First-principles data

hybrid DFT (HSE06) predicts that wurtzite SiGe (P63mc) (at 4 GPa) has a theoretical band gap of 0.9 eV. Experimentally, Si0.5Ge0.5 (alloy, amorphous) has an optical gap of 1.43 eV (film, hydrogenated a-Si,Ge:H, about 50 at.% Ge, magnetron sputtered, Tauc plot).
DFT (LDA) gives GaIn2Zr (I4/mmm) (at 1.5 GPa) (remark: without LO-TO splitting) a highest zone-center phonon frequency of 200 cm⁻¹.
DFT (PBEsol) gives Ga2InBP4 (R3m) (remark: without LO-TO splitting) a highest zone-center phonon frequency of 707 cm⁻¹.
PBEsol on HSE06 bands + spin-orbit coupling predicts that AlBNP (Pmc21) (+3% biaxial strain in the (001) plane) has an electron mobility at 300 K (mean over directions) of 167.7 cm²/(V s), an electron mobility at 300 K (in the strained plane, on average) of 209.6 cm²/(V s), an electron mobility at 300 K (normal to the strained plane) of 83.85 cm²/(V s), a hole mobility at 300 K (mean over directions) of 161.8 cm²/(V s), a hole mobility at 300 K (in the strained plane, on average) of 197.2 cm²/(V s) and a hole mobility at 300 K (normal to the strained plane) of 91.14 cm²/(V s).
MS2 gives Ga2HgSe2 (R-3m) a theoretical band gap of 1.6 eV.
MACE-MPA-0 (machine-learned potential) gives Ni4AgZr (F-43m) a lowest optical phonon at the zone centre (negative if imaginary) of 115.4 cm⁻¹.
DFT (r2SCAN) predicts that In4Ca2S7O (R3m) has a density of 4.014 g/cm³, a mean distance to the nearest neighbour of 2.500 Å, a lattice constant a of 7.642 Å, a lattice constant c of 19.14 Å, a mean distance from O to its 4 nearest neighbours of 2.318 Å and a mean distance from S to its 4 nearest neighbours of 2.645 Å.
DFT (r2SCAN) gives orthorhombic OsB2 (Pmmn) (at 6 GPa) a lattice constant a of 2.857 Å, a lattice constant b of 4.657 Å, a lattice constant c of 4.054 Å, a density of 13.05 g/cm³, a mean distance to the nearest neighbour of 1.926 Å and a shortest distance from B to its first shell of neighbours of 1.809 Å. Experimentally, OsB2 (Pmmn) at ambient pressure has a density of 12.828 g/cm³ (X-ray). Experimentally, OsB2 (orthorhombic OsB2 type, Pmmn) has a = 4.686, b = 2.873, c = 4.078 Å (300 K, Pmmn setting, powder XRD, on the paper's own axes).
SCAN0 gives 2H-zinc sulfide (+1.5% uniaxial strain along [1-100]) a theoretical band gap of 4.4 eV. Experiment gives unstrained ZnS (2H, P63mc) a band gap of 3.91 eV (2 K, gap at Gamma).
r2SCAN+rVV10 gives Pt2ScMgSr (I-4m2) a density of states within about 0.2 eV of the Fermi level of 0.433 states/eV per atom.
DFT (PBEsol) predicts that AuCaBaP (F-43m) (remark: without LO-TO splitting) has a highest zone-center phonon frequency of 157 cm⁻¹.
BEEF-vdW predicts that CaYB4 (P6/mmm) (on the lattice of CaScB4) has a density of states within about 0.2 eV of the Fermi level of 0.261 states/eV per atom.
r2SCAN+SOC predicts that rock salt indium arsenide (+2% biaxial strain in the (001) plane) has a volume of 24 Å³ per atom. Measurements on unstrained InAs (F-43m) find a volume of 27.79 Å³/atom (diffraction).
vdW-DF-C09 gives CoBaSO (P2_1/m) a net magnetic moment of 0.0 μB per atom.
rev-vdW-DF2 gives CdCs2Te2 (Ibam) (remark: doubtful: it includes the strain energy of another functional's geometry) a formation energy of -0.9 eV per atom.
DFT (PBEsol) predicts that Sn3Ge2 (Imm2) (at 0.5 GPa) has a volume of 30 Å³ per atom.
optB88-vdW predicts that SnZr3STe7 (P3m1) has a density of states within about 0.4 eV of the Fermi level of 0.336 states/eV per atom.
DFT (r2SCAN) gives Ta2NbRu6Pt3 (C2/m) (at 8 GPa) a lattice constant a of 9.391 Å, a lattice constant b of 5.497 Å, a lattice constant c of 6.689 Å, a density of 15.84 g/cm³, a mean distance to the nearest neighbour of 2.719 Å and a shortest distance from Nb to its first shell of neighbours of 2.720 Å.
rVV10 predicts that ZrPtSSe3 (P3m1) has a density of states within about 0.2 eV of the Fermi level of 0.126 states/eV per atom.
hybrid DFT (HSE06) gives Al2GaN2As (I-4m2) (remark: doubtful: it includes the strain energy of another functional's geometry) a formation energy of -0.6 eV per atom.
hybrid DFT (HSE06) gives Cd3ZnSe3Te (Cm) (at 4.5 GPa) (remark: without LO-TO splitting) a highest zone-center phonon frequency of 219 cm⁻¹.
DFT (r2SCAN) gives In2GaAlSb3As (P1) (+1% biaxial strain in the (001) plane) a lattice constant a of 6.306 Å, a lattice constant b of 6.308 Å, a lattice constant c of 7.574 Å, a density of 5.211 g/cm³, a mean distance to the nearest neighbour of 2.606 Å and a shortest distance from Al to its first shell of neighbours of 2.490 Å.
hybrid DFT (HSE06) gives Cs3SeO4H (P-43m) a formation energy of -1.1 eV per atom.
SevenNet-0 (machine-learned potential) predicts that RbHgInF6 (P312) (remark: without LO-TO splitting) has a highest zone-center phonon frequency of 428 cm⁻¹.
B1WC gives PtBa2O4 (Cmmm) a theoretical band gap of 1.8 eV.
SCAN predicts that ordered Mg0.6Cd0.4Se (I-4m2) has a volume of 27 Å³ per atom.
DFT (r2SCAN) gives Ga2NiCo (P4/mmm) a net magnetic moment of 0.3 μB per atom.
DD-r2SCANH predicts that magnesium orthostannate (Pbam) has a theoretical band gap of 6.3 eV.
DFT (r2SCAN) predicts that PbTiSr2O6 (C2/m) has a mean electron effective mass of 0.39 electron masses.
r2SCAN+D3(BJ) predicts that SnHf2S4Se2 (P3m1) (remark: without LO-TO splitting) has a highest zone-center phonon frequency of 341 cm⁻¹.
DFT (r2SCAN) gives Al4Ni3Sc (Im-3m) a density of states within about 0.4 eV of the Fermi level of 0.746 states/eV per atom.
DFT (PBEsol) gives LuTaN2 (P63/mmc) a lowest optical phonon at the zone centre (negative if imaginary) of 87.43 cm⁻¹.